Formula	Symmetry	lab value	Theory	Remark	Theoretical VBM–CBM gap [eV]
ZnRu2O6	P321, trigonal	-	DFT-r2SCAN	-	0.00
Ga2TeS2	I4_1md, tetragonal	-	DFT-HSE06	-	3.05
CsTm2Cu3Se5	Cmcm	-	DFT-HSE06	4f levels left out	2.09
boron oxide-I	-	band gap 9.0 eV (α, hexagonal)	DFT-r2SCAN	-	7.43
Ba2MgCl6	P2_1/c, monoclinic	-	r²SCAN+rVV10	-	6.25
K2PtAs2	Cmcm, orthorhombic	-	DFT-HSE06	-	0.96
Ni2V4O9	P-1, triclinic	-	r²SCAN+U	-	0.56
Zr2Zn2Al	I4/mmm, tetragonal	-	DFT-r2SCAN	-	0.00
Cs3Mn2Cl8	R-3m	-	r²SCAN+U+rVV10	-	0.00
kesterite copper magnesium tin selenide	-	-	DFT-HSE06	-	1.00
Sc2IrO6	P42/mnm	-	DFT-HSE06	-	1.52
V3O7(OH)	P2_1/m, monoclinic	-	DFT-HSE06	-	3.38
rubidium tetrathiophosphate	Pnma, orthorhombic	-	DFT-HSE06	-	4.08
Rb2Pb2Te3	I2_13, cubic	-	DFT-HSE06	-	1.73
CaBi2Te4	R-3m, rhombohedral	-	G0W0 with spin-orbit coupling	-	0.59
RbCdHfF7	Cmcm, orthorhombic	-	DFT-r2SCAN	-	6.02
La2SnSb	R-3m, rhombohedral	-	DFT-r2SCAN	-	0.00
CuGaSeS	I2_12_12_1, orthorhombic	CuGaSeS (I-42d): band gap 2.08 eV (experimental value quoted from Samanta)	an optimally tuned hybrid with spin-orbit coupling	-	1.87
Be2TeSe	I-42d, tetragonal	-	DFT-HSE06	-	2.95
As2TeSe6	C2/m	-	DFT-HSE06	-	0.00
AgCuCdSiTe4	I-4	-	DFT-HSE06	-	1.12
Ni3Rh2	Immm, orthorhombic	-	OFR2	-	0.00
B4 zinc oxide	-	band gap 3.2 eV (wurtzite)	DFT-HSE06	-	2.51
Sr2NiH5	I4mm, tetragonal	-	r²SCAN+rVV10	-	0.27
Ca6SiO8	Fm-3m, cubic	-	DFT-HSE06	-	4.33
Ca3InN3	P6_3/m, hexagonal	-	DFT-r2SCAN	-	0.90
CrGe7As8Te20	P1, triclinic	-	r²SCAN+rVV10	-	0.00
DyMnGe	Pnma	-	DFT-r2SCAN	4f levels left out	0.00
RuB4	Pmmn	-	DFT-r2SCAN	-	0.00
CdZn2Se3	Imm2, orthorhombic	-	DFT-HSE06	-	2.02
HfTiAl	P6_3/mmc, hexagonal	-	DFT-PBEsol	-	0.00
silicon nitride imide	Cmc2_1, orthorhombic	-	DFT-HSE06	-	6.70